Simulation summary

Calculations on HfLiScSe4 (Imma, orthorhombic) with MACE-MPA-0+D3(BJ) (machine-learned potential) yield a lowest optical phonon at the zone centre (negative if imaginary) of 42.57 cm⁻¹.
Calculations on TaSn2VTe7Se (Pm, monoclinic) (P = 8 GPa) with rev-vdW-DF2 yield a volume of 25 Å³ per atom.
Calculations on rocksalt potassium chloride with r2SCAN yield a shear modulus (Hill average) of 10.54 GPa, a Young's modulus (Hill average) of 26.78 GPa, an elastic constant C11 of 46.85 GPa, an elastic constant C12 of 5.83 GPa and an elastic constant C44 of 6.51 GPa. When KCl (Fm-3m) is measured, the shear modulus is 9.3 GPa, the Young's modulus is 25 GPa (cubic, 293 K, polycrystal average from single-crystal data), the C11 is 40.69 GPa (cubic, single crystal, 298 K), the C12 is 6.6 GPa (single crystal, 300 K) and the C44 is 6.3 GPa (NaCl type, single crystal, 298 K).
With TM, we obtain for In5AsSb4 (R-3m, rhombohedral) (P = 2 GPa) a density of states within about 0.2 eV of the Fermi level of 0.607 states/eV per atom.
With LDA, we obtain for NbPd2 (Immm) a volume of 15 Å³ per atom.
Calculations on PtPdMnO6 (P-31m, trigonal) with r2SCAN+rVV10 (remark: not the ground state) yield a formation energy of -1.0 eV per atom.
With B3PW91, we obtain for Ga2AlIn5PAs7 (Pm, monoclinic) ((100) plane strained biaxially by -3%) a calculated smallest direct gap of 1.090 eV.
With MACE-MPA-0 (machine-learned potential), we obtain for InZn2LaMg (F222, orthorhombic) (ordered, space group F222) a transverse speed of sound in a polycrystal of 2.365 km/s and an elastic Debye temperature of 275.5 K.
Calculations on AuPd2Te6 (P-31m, trigonal) with PET-OMAD-S (machine-learned potential) yield an elastic constant C44 of 42.08 GPa, a Poisson's ratio (Hill average) of 0.321, a longitudinal speed of sound in a polycrystal of 3.557 km/s, a transverse speed of sound in a polycrystal of 1.827 km/s and an elastic Debye temperature of 210.4 K.
With BEEF-vdW, we obtain for TiV5 (Cmmm) a density of states within about 0.2 eV of the Fermi level of 1.820 states/eV per atom.
With PBE+U, we obtain for VTl2SiO5 (P4/nmm, tetragonal) a volume of 15 Å³ per atom.
Calculations on TiCs3F6 (I4/mmm, tetragonal) with SevenNet-l3i5+D3(BJ) (machine-learned potential) yield a formation energy of -3.1 eV per atom.
Calculations on TaFeGa5 (P4/mmm) (-0.75% biaxial strain in the (001) plane) with r2SCAN (remark: doubtful: the k-mesh, or the interpolation on it, may be too coarse) yield a density of states within about 0.2 eV of the Fermi level of 0.445 states/eV per atom.
With HSE12, we obtain for K3BSb2 (C2/c, monoclinic) a calculated band gap of 1.8 eV.
Calculations on Ca3BaS4 (Cmmm, orthorhombic) with TPSS yield a calculated smallest direct gap of 2.300 eV.
Calculations on Mg2Ge2BiSb3 (C2, monoclinic) with PET-MAD-S 1.6 (machine-learned potential) yield a formation energy of -0.1 eV per atom.